DFT results

Calculations on AlLaS₃ (R3̄c, rhombohedral) (+3% uniaxial strain along [1-100]) with TPSS (remark: doubtful: the cells may differ in a second way, such as a distortion that only some of them made, so their differences needn't come from the stated change) yield a calculated minimum vertical band gap of 1.568 eV.

Calculations on GaW₂C (P6₃/mmc, hexagonal) with SevenNet-0 (machine-learned potential) yield a bulk modulus of 194 GPa.

Calculations on Cu₃Ti (Pm3̄m, cubic) with EAM (force field) yield a V/N of 13.2 Å^3/atom.

Calculations on GeSe (P6₃/mmc, hexagonal) with r2SCAN yield a density of states N(E) averaged over approximately E_F ± 0.2 eV of 0.144 states/eV per atom.

With r2SCAN, we obtain for Ga₂Mn₃Ni₃ (Pmmm, orthorhombic) (on the lattice of Ni3Zn3Ga2) a calculated band-gap energy of 0.00 eV.

With B1WC, we obtain for ordered BeZnS₀.₅Te₁.₅ (Pmm2, orthorhombic) a calculated band-gap energy of 2.37 eV.

Calculations on BaCaPb (Pnma) (at 3 GPa) with r2SCAN yield a V/N of 35.6 Å^3/atom.

Calculations on Al₄Ru₅Mn (P4/mmm, tetragonal) with LDA (remark: doubtful: it includes the strain energy of another functional's geometry) yield an E_f of -0.48 eV atom⁻¹.

With HSE03, we obtain for Ni₃Fe (I4/mmm, tetragonal) a calculated band-gap energy of 0.00 eV.

With r2SCAN, we obtain for ZrHfSi (I4/mmm) a V/N of 19.2 Å^3/atom.

With GLLB-SC, we obtain for Sn₂H₂Cl₄ (P2₁/c, monoclinic) (remark: doubtful) an average electron effective mass of 1.82 mₑ.

With PBEsol, we obtain for ScMg₃Te₄ (Cmmm, orthorhombic) a calculated density of 5.068 g cm⁻³, a mean nearest-neighbour (NN) spacing of 2.948 Å, an a of 8.458 Å, a cell length b of 11.85 Å, a length of lattice vector c of 4.109 Å and a mean bond length between the Sc site and its 6 nearest neighbours of 2.949 Å.

With r2SCAN, we obtain for Ca3Sc3Sn2TaO14 (P321) an E_f of -3.01 eV atom⁻¹.

In the lab, unstrained AlB2 (hexagonal AlB2-type, P6/mmm) shows a highest zone-centre phonon of 980 cm⁻¹ (Raman scattering). Calculations on AlB₂ (P6/mmm, hexagonal) (on the lattice of MgB2) with LDA (remark: without LO-TO splitting) yield a highest optical phonon frequency at Γ of 943 cm-1.

When CClN (Pmmn) is measured, the volume is 21.63 Å³/atom (diffraction). Calculations on CClN (I4mm, tetragonal) with PET-MAD-S 1.6+D3(BJ) (machine-learned potential) yield a V/N of 23.1 Å^3/atom.

With PET-OMAD-S (machine-learned potential), we obtain for MoAl₂C₂ (P6̄m2, hexagonal) a lowest zone-center optical phonon frequency (negative if imaginary) of -74.62 cm-1.

Calculations on Pt₄Ce₃Ge₂Si₂ (Immm, orthorhombic) (at 6 GPa) with TM yield a net spin moment of 0.07 μB per atom.

Calculations on InMnNb₂ (P4/mmm, tetragonal) with PBEsol yield a V/N of 16.6 Å^3/atom.

With PBEsol+DMFT, we obtain for PdAgCuS4 (Imma) (at 1.5 GPa) a calculated band-gap energy of 0.00 eV.

With r2SCAN+rVV10, we obtain for Ni₄Co (I4/mmm, tetragonal) (on the lattice of RhNi4) a density of states N(E) averaged over approximately E_F ± 0.2 eV of 1.132 states/eV per atom, a spin polarisation in the vicinity of the Fermi level of -75.16 %, a maximum spin magnetic moment on a single atom of 2.010 μ_B and an orbital moment of the most magnetic element of 0.098 μ_B.

With PET-OMAD-S (machine-learned potential), we obtain for Au₂PSe (R3̄m, rhombohedral) a V/N of 18.2 Å^3/atom.

With PBEsol+DMFT, we obtain for CoPbLiH₆ (P3m1, trigonal) a largest paramagnetic-state d-shell local moment at long times of 0.000 μ_B and a maximum short-time (τ = 0) d-shell moment of 1.232 μ_B.

Calculations on Hg₂Zn₃MgS₂Se₄ (Cm, monoclinic) with PBEsol+D3(BJ) yield an average electron effective mass of 0.07 mₑ.

With PBEsol, we obtain for Ca₂OS (Pmmn, orthorhombic) an E_f of -2.56 eV atom⁻¹.

With r2SCAN+D4, we obtain for Yb₄As₂O (I4/mmm, tetragonal) (remark: 4f levels left out) a hole effective mass (harmonic mean over directions) of 0.448 mₑ and a median photon energy hν for optical transitions of 4.503 eV.

With PBEsol, we obtain for V₄TaZr (I4̄m2, tetragonal) a V/N of 15.2 Å^3/atom.

Calculations on Sc2Rh4PbAl (P4/mmm) with MACE-MPA-0 (machine-learned potential) yield a Voigt–Reuss–Hill shear modulus of 59.67 GPa, a Young's modulus (Voigt–Reuss–Hill average) of 159.1 GPa, an elastic stiffness coefficient c11 of 253.8 GPa, an elastic stiffness coefficient c12 of 96.26 GPa, an elastic stiffness coefficient c13 of 141.4 GPa and an elastic stiffness coefficient c33 of 173.3 GPa.

With LAK, we obtain for ordered In₀.₄Al₀.₆As₀.₈Sb₀.₂ (Imm2, orthorhombic) (on the lattice of Ga2Al3As4Sb) an average electron effective mass of 0.28 mₑ.

Calculations on CuPt (C2, monoclinic) with r2SCAN yield a distance from copper to the closest atom in its first coordination shell of 2.623 Å and a largest Cu–ligand distance in the first coordination shell of 2.762 Å.

With PBEsol, we obtain for CoCuMo (P2₁/m, monoclinic) a Debye temperature derived from elastic moduli of 433.3 K.

In experiments on NpN (Fm-3m), the ordered moment is 1.4 μB (for Np). Calculations on NpN (P6₃/mmc, hexagonal) with r2SCAN yield a density of states N(E) averaged over approximately E_F ± 0.2 eV of 0.615 states/eV per atom, a Fermi-surface average of v_F of 1.869 10⁵ m/s, a spin polarisation in the vicinity of the Fermi level of 83.78 % and a maximum spin magnetic moment on a single atom of 3.984 μ_B.

With r2SCAN+D3(BJ), we obtain for NbZrI₆ (P3̄1m, trigonal) (on the lattice of ZrVI6) (remark: doubtful: the cells may be in different spin or electronic states, so their differences needn't come from the stated change) a mean nearest-neighbour (NN) spacing of 2.867 Å and a mean bond length between the Nb site and its 6 nearest neighbours of 2.862 Å.